Compound, Symmetry, System, experimental value, Functional, Result
Al4As2S3, Pna21, -, -, HSE06, calculated band gap 3.43 eV
tetragonal inverse spinel Zn2GeO4, -, -, Zn2GeO4 (R-3): volume 13.41 Å³/atom (diffraction), HSE06, volume 10.4 Å³/atom
hexagonal B2 Si1, P6/mmm, -, -, "r²SCAN, from the Fermi surface", mean plasma frequency 12.17 eV
tetragonal Hf1 Lu1 N2, P4/mmm, spin-orbit: if heavy, -, "the Boltzmann equation for a metal (r²SCAN, scaled by Ziman's formula, with PBEsol's spin-orbit correction)", "phonon-limited resistivity at 77 K by Ziman's formula in r2SCAN, with any correction for spin-orbit coupling 1.52 μΩ cm"
hexagonal Sc1 Se2 Zr1, P-6m2, -, -, PBEsol, energy of formation -1.55 eV/atom
monoclinic Co2 Ni1 Te4, C2/m, -, -, r²SCAN, volume 20.1 Å³/atom
CuAu-I-type Ga2SbAs, -, -, -, HSE06+D3, volume 24.8 Å³/atom
trigonal C1 Cl2 Zr2, P-3m1, -, -, r²SCAN, net moment 0.00 μB/atom
orthorhombic Mn1 O3 Zn2, Cmc21, -, -, HSE06, energy of formation -1.66 eV/atom
tetragonal B1 Rh5 Ru1 Zr2, I4mm, -, -, r²SCAN, density 10.44 g/cm³; energy above competing phases 5 meV/atom; cohesive energy 6.48 eV/atom; states at Fermi level 0.53 per eV per atom
orthorhombic Ca1 Pd6 Sb6 Sr2 Ti3, Fdd2, -, -, r²SCAN, energy of formation -0.79 eV/atom
cubic Bi4 Sn1 Sr4, P-43n, -, -, r²SCAN+rVV10, bulk modulus 33 GPa
ZrSn2O6, P42/mnm, "temperature: 300, mass of: Zr, mass: 27.0", -, "Boltzmann equation in PET-MAD, on a structure that the potential relaxed and DFT didn't, with Zr's mass set to 27", "mean lattice thermal conductivity at 300 K by the Boltzmann equation in a learned potential, with one element's mass changed 23.75 W/(m K); lattice thermal conductivity in its best direction at 300 K by the Boltzmann equation in a learned potential, with one element's mass changed 24.24 W/(m K); lattice thermal conductivity in its worst direction at 300 K by the Boltzmann equation in a learned potential, with one element's mass changed 23.50 W/(m K); ratio of the best direction's lattice thermal conductivity to the worst's at 300 K by the Boltzmann equation in a learned potential, with one element's mass changed 1.03; mean lattice thermal conductivity with one isotope of each element at 300 K by the Boltzmann equation in a learned potential, with one element's mass changed 24.79 W/(m K); mean width of the phonons, as a share of their frequency, at 300 K by the Boltzmann equation in a learned potential, with one element's mass changed 1.00 %"
fluorite-type AuAl2 (100) surface, -, -, -, r²SCAN, work function 4.53 eV
monoclinic Lu2 O7 Si2, P21/c, -, "Lu2 O7 Si2 (C2/m): volume 12.51 Å³/atom (293 K, diffraction)", "r²SCAN, at 300 K with vibrations", volume at 300 K with vibrations by r2SCAN 12.48 Å³ per atom
orthorhombic Bi1 I1 O4, Pca21, -, -, HSE06, calculated least direct gap 3.81 eV
SnGeTe2, Cm, wavelength: 2000, -, "HSE06 with independent particles, at 2000 nm", "refractive index at 2000 nm, if that lies below the direct gap, on HSE06's bands 5.91; birefringence at 2000 nm, if that lies below the direct gap, on HSE06's bands 0.336"
orthorhombic Pt6 Ti1 V2, Immm, -, -, r²SCAN, bulk modulus 237 GPa
trigonal Ga1 Mg2 Sb1 Te2, P3m1, "start: r²SCAN, carriers: holes", -, G0W0 from r²SCAN, "hole mass by G0W0, in the lightest direction 0.15 mₑ; hole mass by G0W0, in the heaviest direction 15.22 mₑ; assured density-of-states mass of the holes by G0W0 0.43 mₑ; complexity factor of the holes by G0W0 2.7; assured complexity factor of the holes by G0W0 2.7"
Cs2LiTaO4, Cmc21, -, -, r²SCAN, bulk modulus 32 GPa
rhombohedral In1 Si1 Te3, R-3, "temperature: 600, bands: hse06, doping: 19", -, "Boltzmann transport at a constant relaxation time (r²SCAN's bands fitted to HSE06's, with spin-orbit coupling)", Seebeck coefficient with 10¹⁹ electrons per cm³ at 600 K from the bands alone -439 μV/K; conductivity mass with 10¹⁹ electrons per cm³ at 600 K 0.55 mₑ; complexity factor with 10¹⁹ electrons per cm³ at 600 K 4.6; peak power factor with electrons at 600 K for 10 fs 35.3 μW/(cm K²); peak power factor with electrons at 600 K for 10 fs along the best axis 45.0 μW/(cm K²); ratio of the best axis's peak power factor with electrons at 600 K to the worst axis's at that doping 2.8
orthorhombic Ca6 Nb1 O8, Cmmm, -, -, HSE06, calculated band gap 1.31 eV
hexagonal Ba1 Bi1 Sb1, P-6m2, -, -, PBEsol, calculated band gap 0.00 eV
tetragonal C12 Mo4 Re3 W5, P4/mmm, -, -, r²SCAN, shear modulus 153 GPa; Young's modulus 393 GPa